Computed values

Crystal; Symmetry; System; expt.; Theory; Remark; Result
trigonal ordered Mg0.5Zn0.5O; P3m1; (0001) biaxial strain, ε = -1%; -; DFT (PBEsol); -; B0 138 GPa
L12 Pt3In; Pm-3m; -; -; DFT (PBEsol); -; "electron-phonon coupling parameter 0.395; mean free path le of conduction electrons at 300 K 5.747 nm"
CsAu3Se2; P-3m1; -; volume 29.64 Å³/atom (diffraction); PET-OMat-S (machine-learned potential); -; V/N 34.7 Å^3/atom
tetragonal IrCuAl2; P4/mmm; -; -; DFT (PBE); -; c-axis resistivity–mean free path product 8.896 10⁻¹⁶ Ω m²
wurtzite SiC; -; starting from the wurtzite structure; -; DFT-LDA; doubtful: it includes the strain energy of another functional's geometry; energy relative to the P63mc (form 1) phase 3.22 meV per atom
YNiSb; F-43m; -; -; WC; -; theoretical Eg 0.30 eV
InGa3N4; I-42m; -; InGa3N4 (alloy, P63mc): band gap 2.55 eV (film, 105 nm, 295 K, optical transmission); r2SCAN meta-GGA; -; theoretical Eg 1.36 eV
tetragonal HfSiSe4; I41/amd; -; -; PBE0@PBE; -; theoretical Eg 2.29 eV
cubic NaSbF6; Fm-3m; +3% [111] uniaxial strain; -; r2SCAN meta-GGA; doubtful; "shortest Na nearest-neighbour distance 2.252 Å; largest Na–ligand distance in the first coordination shell 2.252 Å; average lateral strain -1.288 %"
MAX-phase Ti2CGe; -; -0.75% [0001] uniaxial strain; -; LDA (VWN); -; mean density of states in a window of roughly ±0.2 eV centred on EF 0.396 states/eV per atom
tetragonal TiCu2Al; P4mm; -; -; DFT-LDA; -; theoretical Eg 0.00 eV
hexagonal TiWAlC; P63mc; -; -; PW91; -; V/N 13.6 Å^3/atom